Simulation summary

In the lab, MnSe (Fm-3m) shows a density of 5.59 g/cm³. DFT-LDA gives manganese monoselenide (MnSe) (space group F4̄3m, no. 216) (spins antiparallel between neighbouring (001) planes) a crystallographic density Dx of 5.172 g/cm3 and an average nearest-neighbor distance ⟨dNN⟩ of 2.409 Å.
Measurements on Rh (Fm-3m) find a density of 12420 kg/m³, or 12.42 g/cm³ (fcc) and a = 3.804 Å (fcc). r2SCAN meta-GGA predicts that Rh (space group Fm-3m) has a crystallographic density Dx of 12.41 g/cm3, an average nearest-neighbor distance ⟨dNN⟩ of 2.690 Å, a lattice parameter a of 3.804 Å and an average Rh-site bond length (12 nearest neighbors) of 2.690 Å.
Experimentally, Cu (Fm-3m) has a density of 8940 kg/m³ (annealed). DFT (PBEsol) gives 4H-Cu (space group P63/mmc) a crystallographic density Dx of 9.207 g/cm3, an average nearest-neighbor distance ⟨dNN⟩ of 2.530 Å, a lattice parameter a of 2.532 Å, a unit cell dimension c of 8.258 Å and a smallest separation between any copper atom and another atom of 2.530 Å.
Experimentally, BaSe (Fm-3m) has a density of 5.02 g/cm³ (B1) and a = 6.59 Å (powder, X-ray diffraction). r2SCAN meta-GGA gives NaCl-type barium monoselenide a crystallographic density Dx of 4.835 g/cm3, an average nearest-neighbor distance ⟨dNN⟩ of 3.336 Å, a lattice parameter a of 6.673 Å and an average Se-site bond length (6 nearest neighbors) of 3.336 Å.